Simulation summary

Compound  Space group  Case  Method  Remark  Result  measured
GaBAs2  R3m, rhombohedral  -  DFT (PBEsol)  without LO-TO splitting  top optical phonon 640 cm-1  -
Ag3TaSe2Te2  Cmm2, orthorhombic  -  PBE+SOC  -  hole mass (harmonic mean over directions) 0.446 m_e  -
GeSi2N4  Pm  -0.75% biaxial strain in the (010) plane  DFT (PBE)  -  volume 11.1 Å³/atom  -
GaAlP2  R3m, rhombohedral  +3.6% shear deformation between [0001] and [1-100]  DFT (PBE)  -  hole mass (harmonic mean over directions) 0.284 m_e  -
Cu4ClI3  Cm, monoclinic  at a pressure of 2 GPa  GLLB-SC  -  hole mass (harmonic mean over directions) 0.498 m_e  -
In3AlAs4  P3m1  -  HSE03  -  calculated band gap 0.46 eV  -
Sn3Si5  P-43m, cubic  -2.4% strain applied along the [111] axis  DFT (PBEsol)  without LO-TO splitting  top optical phonon 441 cm-1  -
α-Si3N4  -  -  DFT (r2SCAN)  -  calculated band gap 5.27 eV  optical gap 5.6 eV (powder, diffuse reflectance edge)
tetragonal PbTiO3  -  -  DFT (PBEsol)  without LO-TO splitting  top optical phonon 659 cm-1  highest zone-centre phonon 794 cm⁻¹ (tetragonal, single crystal, A1(LO3) mode, Raman)
Hf3SSe3Te2  -  2D form  hybrid DFT (HSE06)  -  calculated band gap 0.68 eV  -
tetragonal perovskite KNbO3  -  +2% strain applied along the [100] axis  HSE06@PBE  -  calculated band gap 3.42 eV  -
KNaFeF4  I4mm  -1% uniaxial strain along [001]  DFT (PBEsol)  -  net moment 0.00 μB/atom  -
Y2TaNbO8  P2, monoclinic  at a pressure of 4 GPa  PBE0@PBE  -  calculated smallest direct gap 6.609 eV  -
Pb2HfTiO6  P4mm, tetragonal  -  DFT (PBEsol)  doubtful: it includes the strain energy of another functional's geometry  energy of formation -2.45 eV/atom  -
Nb3WIr4Si4  Pm, monoclinic  -  DFT (PBEsol)  doubtful: the average over energy may be far from the value at the Fermi level itself, and can even change the other way  density of states within about 0.4 eV of the Fermi level 0.457 states/eV per atom  -
In4GaN3As2  R3m, rhombohedral  -  PET-MAD-S 1.6 (machine-learned potential)  -  shear modulus (Hill average) 28.36 GPa; Young's modulus (Hill average) 76.95 GPa; elastic constant C11 118.3 GPa; elastic constant C12 67.30 GPa; elastic constant C13 65.84 GPa; elastic constant C33 185.6 GPa  -
AlGaNAs  Pm, monoclinic  -  r2SCAN+rVV10  doubtful: it includes the strain energy of another functional's geometry  energy relative to the Cm order with 67% unlike pairs -33.13 meV/atom  -
Ge7SiC8  P3m1  +0.8% biaxial strain in the (0001) plane  DFT (LDA)  -  calculated band gap 0.00 eV  -
AgInSi  I4mm, tetragonal  -  DFT (PBEsol)  -  density of states within about 0.2 eV of the Fermi level 0.429 states/eV per atom; mean Fermi velocity 10.02 10⁵ m/s  -
Cd3PbS4  Pm-3m  -  DFT (r2SCAN)  -  energy of formation -0.64 eV/atom  -
BaSrZrPbO6  F-43m, cubic  -  LAK  -  calculated smallest direct gap 2.752 eV  -
ZrVWC2  R3m, rhombohedral  -  PET-OMAD-S (machine-learned potential)  without LO-TO splitting  top optical phonon 674 cm-1  -
La4PO4Cl  C2/m, monoclinic  -  SevenNet-0 (machine-learned potential)  -  energy of formation -2.98 eV/atom  -
Mn2OSe  P-4m2  +2% biaxial strain in the (001) plane, other dimensions held  PET-OMat-S (machine-learned potential)  -  energy relative to the unstrained cell 11.87 meV/atom; mean in-plane stress, positive in tension 3.533 GPa  -